## Al2SnTe (I-42d)
r2SCAN+rVV10 results
r2SCAN phonon thermal conductivity in the a direction at room temperature from Boltzmann transport theory: 19.31 W/(m·K)
phonon thermal conductivity along b at room temperature from r²SCAN Boltzmann transport calculations: 19.31 W/(m·K)
lattice thermal conductivity along the c axis at room temperature (BTE, r2SCAN): 16.73 W/(m·K)
phonon mean free path at 50% cumulative lattice thermal conductivity at room temperature (BTE, r2SCAN): 250.1 nm
Tr(κL)/3 of the isotopically pure material at room temperature (BTE, r2SCAN functional): 19.58 W/(m·K)
relative weight of four-phonon processes in the scattering of heat-conducting phonons at room temperature (r2SCAN Boltzmann transport): 14.3 %

## As1 Pd1 (P-3m1, No. 164)
r2SCAN results
calculated density: 7.83 g/cm3
energy relative to competing phases: 128 meV per atom
cohesive energy Ec: 3.72 eV/atom
density of states at the Fermi level: 0.44 per eV per atom

## Cu2ZnGeTe2S2 (Pmn21), temperature: 600, carriers: electrons, doping: 19
r2SCAN's bands with HSE06's correction to the gap (with spin-orbit coupling) results
calculated electronic band gap Eg with SOC included: 1.38 eV

## Al11 N1 O15 (P1, No. 1), temperature: 300
Boltzmann equation in PET-MAD, on a structure that the potential relaxed and DFT didn't results
average κL at room temperature (MLIP, BTE): 24.78 W/(m·K)
κL along the highest-κL direction (BTE, MLIP, 300 K): 26.64 W/(m·K)
smallest eigenvalue of κ_lat (ML potential, phonon BTE, T = 300 K): 21.44 W/(m·K)
ratio of largest to smallest principal lattice thermal conductivity at room temperature from the phonon Boltzmann equation with a machine-learnt potential: 1.24
mean phonon thermal conductivity κph at room temperature for isotopically pure material (Boltzmann transport, machine-learned force field): 24.79 W/(m·K)
average fractional linewidth Γ/ω at room temperature from the phonon BTE with an ML potential: 0.78 %

## (021) bismuth telluride bromide surface (Pmmn, No. 59)
r2SCAN+rVV10 results
ionization potential: 5.7 eV

## Ga4 Mn1 Se8 Zn1 (P-4, No. 81)
r2SCAN+rVV10 results
remark: without scattering by spins
r2SCAN phonon thermal conductivity in the a direction at room temperature from Boltzmann transport theory: 5.99 W/(m·K)
phonon thermal conductivity along b at room temperature from r²SCAN Boltzmann transport calculations: 5.99 W/(m·K)
lattice thermal conductivity along the c axis at room temperature (BTE, r2SCAN): 7.72 W/(m·K)
Tr(κL)/3 of the isotopically pure material at room temperature (BTE, r2SCAN functional): 6.72 W/(m·K)
highest principal lattice thermal conductivity (LTC) at room temperature from an r2SCAN phonon BTE calculation: 7.72 W/(m·K)

## nevskite (BiSe) (P-3m1)
LDA results
atomic volume: 28 Å^3/atom
expt.: BiSe (Fm-3m): volume 26.87 Å³/atom (diffraction)

## (110) B1 Cu1 Hg2 Se4 surface (I-4, No. 82)
r2SCAN+rVV10 results
surface energy γ: 0.4 J/m2

## (010) wolframite-type scandium orthotantalate surface
r2SCAN results
ionization potential: 7.3 eV

## CsTi3Bi5 (P6/mmm)
r2SCAN results
modulus of elasticity in shear: 15 GPa
Young modulus: 37 GPa

## Cu1 K1 Te3 Zr1 (Cmcm, No. 63)
HSE06 results
calculated minimum vertical gap between the valence and conduction bands: 0.22 eV

## ZnGa2S4 (P-42m)
r2SCAN results
remark: without LO-TO splitting
highest Γ-point phonon frequency: 354 cm^-1

## P3 S1 Sc4 (Cmmm, No. 65)
r2SCAN+rVV10 results
incompressibility: 106 GPa

## ilmenite sodium bismuthate(V) (R-3, No. 148)
r2SCAN results
net magnetic moment μ: 0.0 Bohr magnetons per atom

## In1 S3 Sc1 (R3c, No. 161)
r2SCAN+rVV10 results
formation enthalpy: -1.5 eV/atom

## LiBaP (P63/mmc)
r2SCAN results
atomic volume: 26 Å^3/atom